Calculated properties

Calculations on CoPt6Ni (space group P4/mmm) with HSE06 (remark: doubtful: it includes the strain energy of another functional's geometry) yield a formation enthalpy of -0.30 eV per atom.
Calculations on Zr2Fe2Cu (space group C2/c) with PET-OMat-S (machine-learned potential) yield a formation enthalpy of -0.11 eV per atom.
With PBEsol, we obtain for MnIrCoSn (space group F-43m) (+1% [110] uniaxial strain) a net spin moment of 1.25 μ_B/atom.
With rev-vdW-DF2, we obtain for Al3SbSeS2 (space group Cm) a volume of 21.8 Å3/atom.
Calculations on Zr8V (space group I4/mmm) ((001) biaxial strain, ε = -1.5%) with PET-OMat-S (machine-learned potential) yield a volume of 21.9 Å3/atom.
Calculations on Ca3MgTe4O16 (space group C2) with r2SCAN yield a D_calc of 4.989 g/cc, a mean NN distance of 1.952 Å, a cell parameter a of 10.14 Å, a b lattice parameter of 11.54 Å, a lattice constant c of 6.988 Å and a cell angle beta (conventional cell) of 132.1 degrees.
Calculations on TcPt3O6 (space group Cmmm) with HSE06 yield a formation enthalpy of -0.52 eV per atom.
Calculations on CrZr2NbN4 (space group I-4m2) with PBEsol yield a density of states within about 0.2 eV of the Fermi energy of 0.417 states/eV per atom, an electron spin polarization in an energy window around EF of 19.78 % and a maximum local spin moment of 2.679 μ_B.
Calculations on alpha-oxygen (O) (starting from the C2/c structure) with HSE06+D3(BJ) yield a net spin moment of 1.00 μ_B/atom.
Calculations on PbHgS2 (space group P3m1) with WC yield a volume of 26.4 Å3/atom.
With PBEsol+SOC, we obtain for MnCoGe (space group I4mm) a density of states within about 0.2 eV of the Fermi energy of 0.747 states/eV per atom, a maximum local spin moment of 2.114 μ_B and a largest orbital moment magnitude on any atom of 0.025 μ_B. Experiment gives MnCoGe (hexagonal Ni2In-type, P63/mmc) an ordered moment of 2.4 μB (for Mn, NMR).
With PBEsol+D3, we obtain for In6AlSb7 (space group R3m) (+1% [0001] uniaxial strain) a computed bandgap energy of 0.00 eV.
Calculations on Sr4Ca4Mg3Ag (space group P1) (under 1 GPa pressure) with r2SCAN (remark: doubtful: the cells may differ in a second way, such as a distortion that only some of them made, so their differences needn't come from the stated change) yield a D_calc of 2.620 g/cc, a mean NN distance of 3.255 Å, a d_min(Mg–first shell) of 2.989 Å, a longest center-to-vertex distance in the Mg coordination polyhedron of 3.869 Å and a change in cell volume of -8.425 %.
Calculations on ordered ScSe0.25S0.75 (space group Cmmm) with PBEsol yield a formation enthalpy of -1.95 eV per atom.
With HISS, we obtain for C14H12F12I2N2 (space group P-1) (under 2 GPa pressure) a computed smallest direct gap of 5.631 eV.
Calculations on LaSc3Co4Ge2Si2 (space group I4mm) with r2SCAN yield a volume of 17.0 Å3/atom.